Calculated properties

1. InGaZnO4 in R3m, -2% biaxial strain in the (11-20) plane: PBEsol volume 11.4 Å³ per atom
2. NbTaHfC₂ in Imm2, No. 44: HSE06 volume 13.7 Å³ per atom
3. Ni₂Ta in Fd3̄m, No. 227: HSEsol volume 12.3 Å³ per atom; vs experiment: Ni2Ta (I4/mmm): volume = 13.23 Å³/atom (diffraction)
4. MgCsRbCl₄ in I4mm, No. 107: vdW-DF2 volume 31.7 Å³ per atom
5. W₂InYO₈ in P3̄m1, No. 164: HSE06 volume 20.0 Å³ per atom
6. AlPt₃Zr₂ in R3̄m, No. 166: HSE12s+SOC volume 16.8 Å³ per atom
7. NbTi in Fd3̄m, No. 227: PET-OMat-S (machine-learned potential) volume 17.8 Å³ per atom
8. La3AuCu2 in P4/mmm: vdW-DF2 volume 27.9 Å³ per atom
9. NiRu₂Y₃ in P4/mmm, No. 123: PET-OMat-S (machine-learned potential) volume 19.6 Å³ per atom
10. Ga₄V₂Mg in I4/mmm, No. 139: AM05 volume 15.2 Å³ per atom
11. Ga₂In₂AsP₃ in R3m, No. 160, external pressure of 2 GPa: PBEsol volume 22.9 Å³ per atom
12. HgTe in F4̄3m, No. 216, uniaxial strain ε = +1% along [111]: SG4 volume 34.7 Å³ per atom; vs experiment: unstrained HgTe (F-43m): volume = 33.70 Å³/atom (diffraction)